formula	symmetry	system	method	result	experimental value
Cs3RbAl4Cl16	P-4, no. 81	-	DFT-r2SCAN	volume per atom 33 Å³/atom	-
AcNbO4	I41/a	-	DFT-r2SCAN	r2SCAN electronic dielectric constant 4.02	-
pyrite CoS2	-	-	DFT-r2SCAN	volume per atom 14 Å³/atom	volume = 14.16 Å³/atom (295 K, diffraction)
CaCdPb	P-62m, no. 189	-	DFT-PBE	volume per atom 29 Å³/atom	-
MnNi4Sb	F-43m, no. 216	-	DFT-r2SCAN	volume per atom 13 Å³/atom	-
Mg2CoH5	P4/nmm, no. 129	-	r2SCAN+rVV10	crystallographic density Dx 2.96 g cm⁻³; energy relative to competing phases -64 meV/atom; E_coh per atom 2.85 eV per atom	density = 2.82 g/cm³
MnAlVO4	Imma	-	r2SCAN+U	maximum on-site magnetic moment 4.02 μ_B; μ0M 0.00 T; energy of the lowest non-ferromagnetic order relative to the ferromagnetic state -22.8 meV per magnetic atom	-
RbNaPa2Se6	P-31m, no. 162	-	r2SCAN+rVV10	net magnetic moment μ 0.0 μ_B/atom	-
Mn(OH)3	P212121, no. 19	-	r2SCAN+U+rVV10	calculated electronic band gap 0.5 eV	-
Li7Fe7Mo2O16	C2/m	-	r2SCAN+U	crystallographic density Dx 4.83 g cm⁻³	-
Cs2LiCr3F10	C2/m, no. 12	-	r2SCAN+U	volume per atom 16 Å³/atom	-
RbLiBeF4	Pna21, no. 33	-	DFT-r2SCAN	crystallographic density Dx 2.96 g cm⁻³; energy relative to competing phases -2 meV/atom; E_coh per atom 4.71 eV per atom	-
Sr2NI	R-3m, no. 166	no spin	r2SCAN+rVV10	calculated electronic band gap 2.2 eV	-
CsGa2Cl7	C2	-	DFT-PBE	calculated lowest direct bandgap 4.36 eV	-
Cs2SnTe3	C2/m, no. 12	-	DFT-HSE06	calculated electronic band gap 1.7 eV	-
(C3H3N3)2(I2)	P-1	-	DFT-r2SCAN	net magnetic moment μ 0.0 μ_B/atom	-
ScCo3	Pm-3m, no. 221	-	DFT-PBE	crystallographic density Dx 7.15 g cm⁻³; energy relative to competing phases 196 meV/atom; E_coh per atom 4.87 eV per atom; electronic density of states at the Fermi level N(EF) 1.07 per eV per atom	-
RbLiTe	P4/nmm, no. 129	-	DFT-HSE06	calculated electronic band gap 3.2 eV	-
Rb2BiInF6	C2/m	-	DFT-r2SCAN	volume per atom 22 Å³/atom	-
LiLuI2Br2	P2/c, no. 13	-	r2SCAN+rVV10	formation energy from the elements -1.7 eV per atom	-
LaCd2	P6/mmm, no. 191	-	DFT-r2SCAN	crystallographic density Dx 7.53 g cm⁻³; energy relative to competing phases -41 meV/atom; E_coh per atom 2.44 eV per atom; electronic density of states at the Fermi level N(EF) 0.69 per eV per atom	-
CaCoGe3	I4mm, no. 107	-	DFT-r2SCAN	crystallographic density Dx 5.91 g cm⁻³; energy relative to competing phases 31 meV/atom; E_coh per atom 4.04 eV per atom; electronic density of states at the Fermi level N(EF) 0.36 per eV per atom	-
Mn3NiZnAl	P3m1, no. 156	-	DFT-r2SCAN	crystallographic density Dx 6.38 g cm⁻³; E_coh per atom 3.45 eV per atom; electronic density of states at the Fermi level N(EF) 0.242 per eV per atom	-
NaLi5(CO3)3	P31, no. 144	-	DFT-HSE06	formation energy from the elements -1.9 eV per atom	-
Ba2La2Cu4O9	Amm2, no. 38	-	DFT-r2SCAN	calculated electronic band gap 0.0 eV	-
LiNiCuGe	F-43m, no. 216	-	DFT-r2SCAN	net magnetic moment μ 0.0 μ_B/atom	-
BaCaGe	Pnma, no. 62	-	DFT-r2SCAN	crystallographic density Dx 4.15 g cm⁻³; energy relative to competing phases -36 meV/atom; E_coh per atom 3.38 eV per atom	-
UWB4	Pbam, no. 55	-	DFT-r2SCAN	calculated electronic band gap 0.0 eV	-
TlCaHfF7	Cmcm	-	DFT-HSE06	calculated electronic band gap 6.7 eV	-
FeVO(PO4)	P-1, no. 2	-	r2SCAN+U	crystallographic density Dx 3.98 g cm⁻³; energy relative to competing phases 20 meV/atom	-
EuI2	Pnma, no. 62	-	r2SCAN+rVV10	volume per atom 41 Å³/atom	volume = 41.82 Å³/atom (293 K, diffraction)
RhO(OH)	R3m, no. 160	-	r2SCAN+D4, harmonic	min. optical phonon freq. at Γ (DFT-r2SCAN, neg. if imag.) 504 cm^-1; max. phonon frequency at q = 0 (r2SCAN, without NAC) 1682 cm^-1; lowest cell-doubling phonon frequency (r2SCAN, negative if imaginary) 43 cm^-1; wavenumber of the largest imaginary mode at the r²SCAN level (written as negative, 0 if absent) 0 cm^-1; max. phonon freq. (r2SCAN) 2364 cm^-1; average phonon frequency (r2SCAN) 681 cm^-1	-